{"compound": "AsGaIn2P2", "space_group": "P4mm, no. 99", "method": "DFT (r2SCAN)", "remark": "doubtful: it includes the strain energy of another functional's geometry", "heat of formation [eV/atom]": -0.02}
{"compound": "GeO8Si2Sn", "space_group": "P1, no. 1", "method": "DFT (r2SCAN)", "heat of formation [eV/atom]": -2.30}
{"compound": "Ti2V2GeSi7", "space_group": "C2", "method": "SevenNet-0 (machine-learned potential)", "heat of formation [eV/atom]": -0.50}
{"compound": "NbS2ScSe2", "space_group": "C2/m, no. 12", "system": "nanosheet, 1L", "method": "PBE+D3(BJ)", "heat of formation [eV/atom]": -1.11}
{"compound": "Mg4O8SiSn", "space_group": "F-43m, no. 216", "method": "DFT (PBEsol)", "heat of formation [eV/atom]": -2.53}
{"compound": "Al3Ga2Sb5", "space_group": "Cm, no. 8", "method": "vdW-DF-cx", "remark": "doubtful: it includes the strain energy of another functional's geometry", "heat of formation [eV/atom]": -0.11}
{"compound": "Nb2CS2", "space_group": "R-3m", "system": "sheet, 1 layer", "method": "rev-vdW-DF2", "heat of formation [eV/atom]": -1.00}
{"compound": "ClH2LiO", "space_group": "Cmcm, no. 63", "observed": "formation enthalpy = -712.5 kJ/mol, or -1.477 eV/atom (powder, 298.15 K, National Bureau of Standards evaluation of thermochemical measurements)", "method": "PBE+D2", "remark": "doubtful: it includes the strain energy of another functional's geometry", "heat of formation [eV/atom]": -1.47}
{"compound": "CdMgSe2", "space_group": "R3m, no. 160", "method": "DFT (r2SCAN)", "heat of formation [eV/atom]": -1.11}
{"compound": "Ge3Pd5Pt", "space_group": "Amm2, no. 38", "method": "DFT (PBE)", "heat of formation [eV/atom]": -0.47}
{"compound": "GeHf3Rh3Si2", "space_group": "P-6, no. 174", "method": "DFT (PBEsol)", "heat of formation [eV/atom]": -1.05}
{"compound": "CuHf2", "space_group": "C2/m", "method": "DFT (PBEsol)", "heat of formation [eV/atom]": -0.08}
{"compound": "HgPb2SeSnTe3", "space_group": "Pm, no. 6", "method": "DFT (LDA)", "heat of formation [eV/atom]": -0.33}
{"compound": "AlB4GaN6", "space_group": "P3m1, no. 156", "method": "DFT (PBE)", "heat of formation [eV/atom]": -0.73}
{"compound": "BaGeLi2Se4", "space_group": "I-42m, no. 121", "method": "DFT (PBEsol)", "heat of formation [eV/atom]": -1.16}
{"compound": "BCo3NiY", "space_group": "P6/mmm, no. 191", "method": "SevenNet-l3i5 (machine-learned potential)", "heat of formation [eV/atom]": -0.36}
{"compound": "Ag2Au", "space_group": "C2/c, no. 15", "method": "LAK", "remark": "doubtful: it includes the strain energy of another functional's geometry", "heat of formation [eV/atom]": -0.02}
{"compound": "Al8C3Ge2Si", "space_group": "Cm, no. 8", "method": "DFT (PBE)", "heat of formation [eV/atom]": 0.12}
{"compound": "Ti3Nb3Al2C4", "space_group": "P3m1", "method": "DFT (PBE)", "remark": "doubtful: it includes the strain energy of another functional's geometry", "heat of formation [eV/atom]": -0.74}
{"compound": "NbSnS2Se2", "space_group": "Cm", "method": "PBE+D3(BJ)", "heat of formation [eV/atom]": -0.65}
{"compound": "CdCu2O4Sn", "space_group": "C2/m, no. 12", "method": "DFT (PBEsol)", "heat of formation [eV/atom]": -1.05}
{"compound": "ZnS", "space_group": "P42/mnm", "observed": "ZnS (phase not stated): formation enthalpy = -205.6 kJ/mol (298 K)", "method": "PET-OMat-S (machine-learned potential)", "heat of formation [eV/atom]": -0.78}
{"compound": "rock-salt rubidium bromide", "space_group": "Fm-3m, no. 225", "observed": "formation enthalpy = -394.6 kJ/mol (cubic, 298 K)", "method": "DFT (LDA)", "heat of formation [eV/atom]": -2.16}
{"compound": "AsO4V", "space_group": "Cmcm, no. 63", "method": "DFT (PBE)", "heat of formation [eV/atom]": -1.55}